Ruddlesden-Popper Ba2ZrO4 (space group I4/mmm)
functional: HSE
average volume per atom: 16.8 Å^3/atom
expt.: volume 17.16 Å³/atom (diffraction)

platinum palladium nickel silicide (PtPdNi₂Si₂) (space group P4mm), +0.8% uniaxial strain along [001]
functional: OFR2
average volume per atom: 12.5 Å^3/atom

Au-Al compound AuAl (space group P2₁3)
functional: r²SCAN
average volume per atom: 16.5 Å^3/atom

W-Co compound WCo₂ (space group Immm)
functional: GGA-PBEsol
average volume per atom: 11.8 Å^3/atom